PET-OMat-S (machine-learned potential) gives cubic CuGaRhTi (space group F4̄3m) (-1.2% equibiaxial strain in (111)) an E_strain of 3.334 meV per atom and an average in-plane stress (tensile positive) of -3.203 GPa.
HSE06 predicts that tetragonal CsLiMnTe₂ (space group I4̄m2) (+0.8% equibiaxial strain in (001)) (remark: not the ground state; without LO-TO splitting) has a highest phonon wavenumber at q = 0 (without LO–TO splitting) of 300 cm⁻¹.
r2SCAN predicts that orthorhombic TaW₅ (space group Cmmm) has a near-Fermi-level density of states (DOS, window half-width ≈ 0.2 eV) of 0.333 states/eV per atom, a free-carrier plasma energy averaged over all directions of 6.444 eV and a direction-averaged ρλ of 11.00 10⁻¹⁶ Ω m².
LAK predicts that cubic NiPt (space group Pm3̄m) (at the lattice parameters of NiAl) has a magnetic moment of 0.65 μB per atom. Measurements on unstrained Ni0.5Pt0.5 (alloy, Fm-3m) find a saturation moment per atom of 0.22 μB (average moment per atom).